We ran optB88-vdW on PoBiBr (No. 156) (+1% uniaxial strain along [11-20]) and found that its hole mass (harmonic mean over directions) is 0.486 m_e, its energy relative to the unstrained cell is 0.399 meV/atom and its uniaxial stress, positive in tension is 0.338 GPa.

When BaMgSi (P63/mmc) is calculated with GGA-PBEsol, the volume is 29.0 Å³ per atom. Measurements on BaMgSi (P4/nmm) find a volume of 27.88 Å³/atom (diffraction).

We ran LAK on NiCu2 (No. 164) and found that its volume is 11.7 Å³ per atom.

We ran LDA on In3Ga2As2Sb3 (R3m) (on the lattice of In3Al2As2Sb3) and found that its theoretical band gap is 0.00 eV.